hexagonal gallium(III) nitride by SCAN (remark: without LO-TO splitting) => top optical phonon 689 cm-1; vs experimental value: highest zone-centre phonon = 692 cm⁻¹ (300 K, inelastic x-ray scattering)
alpha-tin by B3LYP (remark: without LO-TO splitting) => top optical phonon 183 cm-1; vs experimental value: Sn (alpha-Sn, diamond structure, Fd-3m): highest zone-centre phonon = 197 cm⁻¹ (film, Raman spectroscopy)
KPb2Cl5 in P21/c by optB86b-vdW (remark: it relaxed far from the starting structure; without LO-TO splitting) => top optical phonon 215 cm-1
epsilon-FeSi in P213 by PBE+D3 (remark: without LO-TO splitting) => top optical phonon 485 cm-1; vs experimental value: highest zone-centre phonon = 436 cm⁻¹ (cubic B20, Raman scattering)
NaCl-type ytterbium monotelluride by r2SCANh (remark: without LO-TO splitting) => top optical phonon 109 cm-1; vs experimental value: zone-centre TO phonon = 98 cm⁻¹ (IR)
scheelite-type CaMoO4 in I41/a by HSE06+D3 (remark: without LO-TO splitting) => top optical phonon 936 cm-1; vs experimental value: highest zone-centre phonon = 880 cm⁻¹ (scheelite, powder, Raman)
delafossite CuGaO2 in R-3m by PET-OMAD, harmonic, on a structure that the potential relaxed and DFT didn't (remark: without LO-TO splitting) => top optical phonon 696 cm-1; vs experimental value: highest zone-centre phonon = 729 cm⁻¹ (rhombohedral delafossite, Raman spectroscopy)
rock-salt rubidium iodide in Fm-3m, No. 225 by MS2 (remark: without LO-TO splitting) => top optical phonon 72 cm-1; vs experimental value: RbI (Fm-3m): highest zone-centre phonon = 76 cm⁻¹ (film, far-infrared transmission)
α-gallium(II) telluride by MS2 (remark: without LO-TO splitting) => top optical phonon 281 cm-1; vs experimental value: highest zone-centre phonon = 283 cm⁻¹ (monoclinic layered, single crystal, 300 K, micro-Raman)
c-zirconium oxide by MS2 (remark: without LO-TO splitting) => top optical phonon 569 cm-1; vs experimental value: ZrO2 (monoclinic, P21/c): highest zone-centre phonon = 753 cm⁻¹ (powder, Raman spectroscopy)
monoclinic potassium hexafluoroyttrate by revTPSS (remark: without LO-TO splitting) => top optical phonon 447 cm-1
tetragonal zirconium silicon sulfide in P4/nmm, No. 129 by vdW-DF2 (remark: without LO-TO splitting) => top optical phonon 319 cm-1; vs experimental value: highest zone-centre phonon = 347 cm⁻¹ (tetragonal PbFCl-type, single crystal, 300 K, Raman spectroscopy)